pyrophanite (MnTiO3) (R-3)
functional: DFT-HSE06
computed smallest valence-to-conduction band gap at the same k-point: 3.420 eV
largest single-site spin moment (m<sub>max</sub>): 4.533 μ_B
lab value: ordered moment = 4.529 μB (for Mn, 5 K, neutron powder diffraction)

CuGaO<sub>2</sub> (copper gallium oxide) (I4mm, tetragonal), pressurized to 8 GPa
functional: DFT (LDA)
remark: doubtful: the average over energy may be far from the value at the Fermi level itself, and can even change the other way
N(E) within ~0.2 eV of E<sub>F</sub>: 0.308 states/eV per atom